DFT results

According to LDA, ordered Ga0.5Al0.5N(100) in Pmn21 (7.9 Å film) has a computed band gap of 2.07 eV. According to r2SCAN, the (100) surface of Cd3SSe2 in Imm2 (8.6 Å film) has a valence band maximum below the vacuum level of 6.08 eV. At the PBEsol level, CoVSi in Pnma shows a cell length a of 5.891 Å, a b-axis lattice constant of 3.520 Å, a cell length c of 6.749 Å, a theoretical density of 6.548 g/cm3, a ⟨d_NN⟩ of 2.309 Å and a minimum interatomic distance of 2.221 Å. In the lab, it shows a = 5.954, b = 3.596, c = 6.856 Å (293 K, diffraction, on the paper's own axes). According to PBEsol, a neutral Si monovacancy (next to 1 Ge, 4 Si, 4 Ta and 1 W) in W3Ta2Ge5Si5 in Cm (45-atom cell) has a DOS near E_F (about ±0.4 eV) of 0.304 states/eV per atom. At the LDA level, Pb2SeTe in P4/mmm shows an average volume per atom of 29.9 Å³ per atom. At the PBE level, FeLiP in P4/nmm shows an average volume per atom of 13.4 Å³ per atom. According to PBEsol, substitutional Zn on the Al site in aluminum niobate in Pnc2 (1 in 4) has a cell length a of 4.870 Å and a b-axis lattice constant of 4.626 Å. At the BLYP level, a neutral Zn monovacancy (site 4 of 5) in Zn5MgO6 in Cm (24-atom cell, from the pure elements) (remark: doubtful: it includes the strain energy of another functional's geometry) shows a formation energy of 5.80 eV. At the PBEsol level, CdMgSSe(11-20) in P3m1 (8.3 Å film) shows a surface formation energy of 0.42 J/m^2. According to PBEsol, Pb4Pt in Ccce (remark: doubtful) has a DOS near E_F (about ±0.2 eV) of 0.485 states/eV per atom. According to PBE, the (100) surface of TaVN2 in Imm2 (7.2 Å film) has a computed band gap of 0.00 eV. According to PBE, the (11-20) surface of InGaAl3As5 in R3m (8.2 Å film) has a valence band maximum below the vacuum level of 5.18 eV.